First-principles data

crystal  symmetry  system  theory  remark  ionization energy [eV]  expt.
Bi<sub>2</sub>Sb<sub>2</sub>SeTe<sub>5</sub>(010) surface  Cm  6.4 Å slab  GGA-PBE  -  4.58  -
AgCrS<sub>2</sub>(11-20) surface  R3m  6.9 Å slab  GGA-PBEsol  -  4.81  -
Zr<sub>2</sub>S<sub>2</sub>TeSe  -  two-dimensional (2D) nanosheet  r²SCAN  doubtful  5.18  -
chalcopyrite GaAlP<sub>2</sub>(110) surface  -  3.9 Å slab  r2SCAN+D3(BJ)  -  6.05  -
LuSc2N3  Immm  (010) surface, 4.6 Å film  LAK  -  3.39  -
PbZnTe2  P63mc  sheet, 3 layers  DFT-LDA  doubtful  4.81  -
Ge<sub>2</sub>SbInS<sub>5</sub>  P3m1  two-dimensional (2D) nanosheet, 2-layer stack  rVV10  doubtful  5.27  -
MoS<sub>2</sub>  -  two-dimensional (2D) nanosheet  HSE06@PBE  -  6.07  -
r-BN  -  two-dimensional (2D) nanosheet, 3-layer stack  PBE0@PBE  doubtful  6.78  -
MgZnO2  R-3m  (10-10) surface, 4.4 Å film  GGA-PBE  -  4.17  -
alpha-quartz SiO<sub>2</sub>(0001) surface  -  7.3 Å slab  r2SCAN+D4  -  8.77  SiO2 (amorphous): ionisation energy = 9.4 eV
hexagonal La2O3  P-3m1  (0001) surface, 6.0 Å film  GGA-PBE  -  5.41  -
In<sub>2</sub>Al<sub>3</sub>As<sub>5</sub>(100) surface  I-4m2  8.3 Å slab  GGA-PBEsol  -  5.13  -
Al<sub>4</sub>GeO<sub>8</sub>(001) surface  C2/m  15.2 Å slab  HSE06@PBE  -  7.94  -
rucklidgeite (PbBi2Te4)  R-3m  sheet, 2 layers  rev-vdW-DF2  -  5.21  -
TiSiO<sub>4</sub>(010) surface  Cmmm  9.4 Å slab  HSE03  -  8.19  -
Pb<sub>5</sub>S<sub>4</sub>Se(100) surface  C2/m  12.3 Å slab  HSE06@PBE  -  5.22  -
beta-Y<sub>2</sub>Si<sub>2</sub>O<sub>7</sub>(110) surface  C2/m  10.7 Å slab  GGA-PBEsol  -  6.37  -
SnGeSb<sub>2</sub>Te<sub>5</sub>(010) surface  Cm  12.4 Å slab  HSE  -  4.80  -
Sn<sub>2</sub>BiSb<sub>3</sub>Te<sub>8</sub>  Pm  two-dimensional (2D) nanosheet, 2-layer stack  DFT-LDA  -  4.89  -
SrCaH<sub>4</sub>  -  (010) thin film, with a thickness of about 14 Å, orientation given in the ordered crystal's own axes  HSE  -  4.50  -
Zn<sub>2</sub>SeTe(11-20) surface  P3m1  8.3 Å slab  DFT-LDA  -  5.72  -
InGaAsSb(11-20) surface  P3m1  6.4 Å slab  B3LYP  -  5.48  -
CsCd<sub>4</sub>As<sub>3</sub>(11-20) surface  R-3m  4.5 Å slab  GGA-PBEsol  -  3.89  -
MgCd<sub>2</sub>SeTe<sub>2</sub>(11-20) surface  P3m1  8.9 Å slab  HSE06@PBE  -  5.97  -
ZnTe(110) surface  -  6.4 Å slab  PW91  -  5.22  ionisation energy = 5.75 eV ((110) face)
tetragonal BiOBr  P4/nmm  sheet, 2 layers  r²SCAN  -  7.45  BiOBr (P4/nmm): ionisation energy = 5.94 eV (as-prepared powder, UPS)
ZnSiCS  -  (11-20) thin film, with a thickness of about 8 Å, orientation given in the ordered crystal's own axes  vdW-DF  -  4.49  -
GeSc<sub>2</sub>Te<sub>4</sub>(100) surface  I-4m2  8.9 Å slab  DFT-LDA  -  4.93  -
3C-AlN(110) surface  -  9.3 Å slab  GGA-PBEsol  -  5.73  AlN (P63mc): ionisation energy = 9.5 eV (air-exposed epitaxial film, unchanged after sputter and anneal, synchrotron ARUPS)
BiSbS<sub>3</sub>  Cm  two-dimensional (2D) nanosheet, 1-layer-thick film  r2SCAN+D3(BJ)  doubtful  6.46  -
YScN<sub>2</sub>(110) surface  P4/mmm  11.7 Å slab  HSE  -  3.72  -